We ran r2SCAN on Hf3Zr2N4 (space group C2/m) (at 7.5 GPa) and found that its cell length a is 10.49 Å, its b-axis length is 3.168 Å, its unit-cell edge length c is 7.841 Å, its calculated density is 11.29 g/cm^3, its average nearest-neighbour interatomic distance is 2.208 Å and its shortest bond length from Hf to its first coordination sphere is 2.193 Å.
When MgHg3S2Se2 (space group Fmm2) is calculated with r2SCAN, the elastic-constant Debye temperature T_D is 169.7 K.
When Ag3Al5 (space group Cm) is calculated with r2SCAN, the shortest bond length from Ag to its first coordination sphere is 2.719 Å and the first-shell Ag bond distance (max.) is 2.928 Å.
We ran r2SCAN on Al7NAs6 (space group R3m) and found that its calculated VBM–CBM gap is 0.5 eV.
When La3Pd4Si4 (space group Immm) is calculated with PET-OMAD-S (machine-learned potential), the volume per atom is 20 A^3/atom.
When Ta2Nb2C5 (space group Cm) is calculated with TM, the electronic density of states near the Fermi level (within about 0.2 eV) is 0.384 states/eV per atom.
We ran SOGGA on Ti3Ni13 (space group P-6m2) and found that its calculated VBM–CBM gap is 0.0 eV.
When Mg2C (space group Fm-3m) is calculated with PBEsol+D3(BJ), the volume per atom is 13 A^3/atom.
We ran LDA on trirutile-type NiTa2O6 and found that its total magnetic moment per atom is 0.2 μB/atom.
We ran vdW-DF on PbReF6 (space group R-3) (remark: doubtful) and found that its hole effective mass (harmonic mean over directions) is 2.901 m₀.
We ran PBE on V6FeNi6 (space group R-3m) and found that its largest local spin magnetic moment μ_spin is 0.310 Bohr magnetons.
We ran EAM (force field) on CoNiPd2 (space group P-6m2) and found that its B_0 is 164 GPa.
When MgAl2SnO6 (space group P-3m1) (at 3 GPa) is calculated with PBEsol+D3, the volume per atom is 11 A^3/atom.
We ran r2SCAN-L on Nb4Mo3Ru (space group Pmmm) (-1% biaxial strain in the (001) plane) and found that its calculated VBM–CBM gap is 0.0 eV.
We ran MACE-MPA-0 (machine-learned potential) on Ti2Nb7 (space group C2/m) (at 2 GPa) and found that its shear modulus (VRH average) is 13.38 GPa, its E_Hill is 38.99 GPa, its ν_VRH is 0.456, its isotropic aggregate V_P is 4.646 km/s, its S-wave velocity of the polycrystalline material is 1.315 km/s and its elastic-constant Debye temperature T_D is 171.1 K.
We ran MS-B86bl on Ta2Co2Al (space group P4/mbm) (+1.5% biaxial strain in the (001) plane) and found that its volume per atom is 14 A^3/atom.
We ran PBEsol on BaSc2S4O12 (space group P-1) and found that its electron band mass is 1.47 m₀.
We ran r2SCAN on TaMoRu2Ni2Si6 (space group Cm) and found that its electronic density of states near the Fermi level (within about 0.4 eV) is 0.384 states/eV per atom.
We ran WC on Ag2MgSiO4 (space group I-4) (at 8 GPa) (remark: doubtful) and found that its hole effective mass (harmonic mean over directions) is 2.640 m₀.
When CoPt3Ni3 (space group Imm2) is calculated with HISS, the total magnetic moment per atom is 0.8 μB/atom.
We ran WC on LuF3 (space group Pm-3m) (+1.2% uniaxial strain along [001]) and found that its calculated VBM–CBM gap is 6.7 eV.
We ran r2SCAN on Hf2VIn (space group P4/mmm) and found that its reflectance (589 nm) is 48.37 %, its refractive index n (λ = 589 nm) is 4.118, its extinction coefficient at 589 nm is 2.390, its refractive index n (λ = 193 nm) is 1.080 and its extinction coefficient at 193 nm is 2.092.
When MnGe (space group P6/mmm) (spins alternating (0001) planes) is calculated with r2SCAN, the cell length a is 5.074 Å, the unit-cell edge length c is 4.079 Å, the calculated density is 6.988 g/cm^3 and the average nearest-neighbour interatomic distance is 2.515 Å.
When Ba2SrV2O8 (space group R-3m) is calculated with r2SCAN, the volume per atom is 15 A^3/atom.
When PbFe2ZrO6 (space group R32) is calculated with r2SCAN, the largest local spin magnetic moment μ_spin is 3.878 Bohr magnetons.
When Mg4PdHg2 (space group R-3m) (on the lattice of Mg4PdZn2) is calculated with HISS, the electronic density of states near the Fermi level (within about 0.2 eV) is 0.246 states/eV per atom.
We ran SevenNet-0 (machine-learned potential) on Au3POSe3 (space group Cm) (remark: without LO-TO splitting) and found that its maximum zone-center phonon frequency (no LO-TO splitting) is 1118 cm⁻¹.
We ran HSE06@PBE on Ru2GeSi (space group P21) (+1.2% biaxial strain in the (010) plane) (remark: doubtful) and found that its calculated VBM–CBM gap is 0.2 eV. As measured, unstrained RuSi0.5Ge0.5 (alloy, P213) has a band gap of 0.2 eV (electrical transport).
When TiBr2I2 (space group Cmmm) is calculated with HSE06+D3(BJ), the calculated E_g^dir is 1.196 eV.
When Ti5Ga6 (space group Cmmm) is calculated with PET-MAD-S 1.6 (machine-learned potential), the volume per atom is 16 A^3/atom.
When CaAu2Sn7 (space group I4/mmm) (+2.25% uniaxial strain along [001]) is calculated with HSE06, the volume per atom is 26 A^3/atom.
When HfFeAl5 (space group P4/mmm) (at 5 GPa) is calculated with HSE06, the electronic density of states near the Fermi level (within about 0.2 eV) is 0.275 states/eV per atom.